Computed values

Within r2SCAN, ZrSb4O12 (space group I4/mmm) is found to have a mean atomic volume of 12.8 A^3/atom.
Within r2SCAN, tetragonal Ir3 Mg2 Ni1 Sn4 (space group P-4m2) is found to have a mean atomic volume of 19.9 A^3/atom.
Within r2SCAN, tetragonal Al2 H5 Mn1 (space group I4mm) is found to have a mean atomic volume of 6.9 A^3/atom.
tetragonal Rh1 Sn1 Y2 (space group P4/mmm) was studied in r2SCAN, where its mean atomic volume equals 23.3 A^3/atom.
Within r2SCAN, tetragonal Ga2 Ru3 V1 (space group P4/mmm) is found to have a mean atomic volume of 13.4 A^3/atom.
monoclinic Bi5 Pd2 Sr5 (space group C2/m) was studied in r2SCAN+rVV10, where its mean atomic volume equals 31.6 A^3/atom.
Within r2SCAN, trigonal S2 Si1 Y3 (space group P-3m1) is found to have a mean atomic volume of 22.7 A^3/atom.
Within r2SCAN, tetragonal Fe1 Rh4 V1 Zn2 (space group P4/mmm) is found to have a mean atomic volume of 13.3 A^3/atom.
Within r2SCAN, cubic C1 Rh3 Tm1 (space group Pm-3m) is found to have a mean atomic volume of 14.0 A^3/atom.
Within r2SCAN+U, monoclinic Na2 O7 Pu2 (space group P2_1/m) is found to have a mean atomic volume of 14.2 A^3/atom.
LaMgCuGa2 (space group I-4m2) was studied in r2SCAN, where its mean atomic volume equals 20.4 A^3/atom.
NaBa2PuO6 (space group Fm-3m) was studied in r2SCAN+U, where its mean atomic volume equals 15.5 A^3/atom.
Cs2Cu3NiF10 (space group P-1) was studied in r2SCAN+U, where its mean atomic volume equals 15.3 A^3/atom.
Ni2In-type SrH2 was studied in r2SCAN, where its mean atomic volume equals 13.9 A^3/atom. Measurements on SrH2 (Pnma) find a volume of 14.93 Å³/atom (293 K, diffraction).
lawsonite (CaAl2Si2O7(OH)2·H2O) (space group Cmcm) was studied in r2SCAN, where its mean atomic volume equals 8.9 A^3/atom. As measured, it has a volume of 8.89 Å³/atom (296 K, diffraction).
Within r2SCAN, orthorhombic As1 Pd14 Sb1 (space group Amm2) is found to have a mean atomic volume of 15.3 A^3/atom.